First-principles data

PET-OMat-S (machine-learned potential) run on HfTa3C4 (No. 12) (remark: without LO-TO splitting) finished: top optical phonon = 678 cm⁻¹
MACE-MPA-0 (machine-learned potential) run on CuCr4FeS8 (F-43m) finished: volume = 17.4 Å³ per atom [expt.: volume = 17.36 Å³/atom (diffraction)]
SevenNet-l3i5 (machine-learned potential) run on Sr2RuTaO6 (No. 123), +2.25% strain applied along the [110] axis finished: volume = 13.2 Å³ per atom
GW (G0W0@PBE) run on Al2PAs (No. 160), -3.6% equibiaxial strain in (11-20) finished: calculated smallest direct gap = 2.560 eV